DFT results

magnesium gallium selenide MgGa2Se4 in Fd-3m | DFT-r2SCAN | electron effective mass 0.36 electron masses
hexagonal LiO in P63/mmc | DFT (LDA) | static dielectric constant 8.4
Co4GaAl3 in Pmmm | DFT-r2SCAN | volume 11.3 Å³ per atom
ScBa2TaO6 in Amm2 | DFT-HSE06 | calculated band gap 2.81 eV; vs expt.: ScBa2TaO6 (Fm-3m): band gap = 4.66 eV (powder, diffuse reflectance)
ZrTi2Se3H3I3 in Cm | rVV10 | volume 19.9 Å³ per atom
intermetallic TaPtCu in P-6m2 | MACE-MPA-0 (machine-learned potential) | lowest optical phonon at the zone centre (negative if imaginary) 61.83 cm⁻¹
InGaTlSb3 in Cc | r²SCAN+D4 | volume 33.2 Å³ per atom
nickel cobalt sulfide NiCoS2 in P-4m2, uniaxial ε_[100] = +1.5%, ε_⊥ = 0 | mBEEF | density of states within about 0.4 eV of the Fermi level 0.690 states/eV per atom | spin polarisation near the Fermi level 7.76 % | largest spin moment on one atom 1.972 μB
hafnium cobalt silicide Hf4CoSi in I422, in the Ta4CoSi lattice | DFT-HSE06 | density of states within about 0.2 eV of the Fermi level 0.600 states/eV per atom
intermetallic Y3NiLi2Al3 in P-62m, in the Y3NiZn2Al3 lattice | DFT-r2SCAN (remark: doubtful: a missing or small moment may come from starting with too little spin, or none) | phonon-limited resistivity at 300 K 73.0 μΩ cm
YZr2N3 in P-3m1 | DFT-r2SCAN | density of states within about 0.2 eV of the Fermi level 0.260 states/eV per atom | shear modulus (Hill average) 156.3 GPa | Young's modulus (Hill average) 382.3 GPa | elastic constant C11 427.6 GPa | elastic constant C12 118.3 GPa | elastic constant C13 138.2 GPa
intermetallic Ni4Au in C2/m | DFT-r2SCAN | density 11.69 g/cm³ | mean distance to the nearest neighbour 2.470 Å | lattice constant a 4.538 Å | lattice constant b 2.621 Å | lattice constant c 10.42 Å | β of the conventional cell 98.37 °
NiAs-type AlAs | DFT-PBEsol | volume 18.1 Å³ per atom; vs expt.: AlAs (F-43m): volume = 22.67 Å³/atom (diffraction)
intermetallic TaTi2W3 in P4/mmm | DFT-HSE06 | calculated band gap 0.00 eV
indium gallium aluminum phosphide InGaAl3P5 in Imm2, ε_biax = -0.5% in the (001) plane | DFT-PBEsol (remark: without LO-TO splitting) | highest zone-center phonon 464 cm⁻¹
Ag2CdSnSe4 in I-42m, +4.5% biaxial strain in the (110) plane | DFT-HSE06 | volume 29.7 Å³ per atom
aluminum telluride Al2Te5 in I4/m | PET-OMAD-S (machine-learned potential) | volume 30.4 Å³ per atom
K2MnF2Cl4 in I4/mmm | rMS-RPBEl | electron effective mass 1.79 electron masses
BaGa4Si3 in P4/mmm | DFT-HSE06 | calculated band gap 0.00 eV
Hf2Zr2S3Se5 in P3m1, ε_biax = +3% in the (0001) plane | HISS | calculated smallest direct gap 2.236 eV
intermetallic CaPd2Zn2 in I4/mmm | DFT-r2SCAN | lowest optical phonon at the zone centre (negative if imaginary) 70.66 cm⁻¹
Sr2GeO4 in P21/m, at 4 GPa | DFT-HSE06 | calculated smallest direct gap 5.659 eV
ZrSe3 in P21/m, +3% biaxial strain in the (001) plane | r²SCAN+D3(BJ) | longest distance from Zr to its first shell of neighbours 2.953 Å | strain normal to the (001) plane -1.640 %
KBrCl2 in P63/mmc | M08-SO | calculated band gap 6.40 eV
cesium magnesium silver selenide CsMgAgSe2 in Cmme | optPBE-vdW | volume 31.1 Å³ per atom
strontium magnesium oxide Sr5MgO6 in C2/m, ε_biax = +3% in the (100) plane | DFT-r2SCAN | lowest optical phonon at the zone centre (negative if imaginary) -133.3 cm⁻¹ | mean electronic relative permittivity 3.533 | long-wavelength refractive index (mean over directions) 1.880
Pt4Ta3Nb in I4/mmm, on the lattice of Pt4NbV3 | DFT-PBEsol | density of states within about 0.2 eV of the Fermi level 0.483 states/eV per atom
intermetallic MgZr4Cu in P4/mmm | DFT-HSE06 | density of states within about 0.2 eV of the Fermi level 0.569 states/eV per atom
Mg4TiSiO8 in F-43m | DFT-r2SCAN | volume 9.9 Å³ per atom
Cs2Li2MgZnS4 in C222 | r²SCAN+D4 | electron effective mass 0.31 electron masses
titanium telluride TiTe2 in P63/mmc | DFT-HSE06 | density of states within about 0.2 eV of the Fermi level 0.233 states/eV per atom
lanthanum zinc oxide La2ZnO2 in I4/mmm | DFT (LDA) | density of states within about 0.2 eV of the Fermi level 0.566 states/eV per atom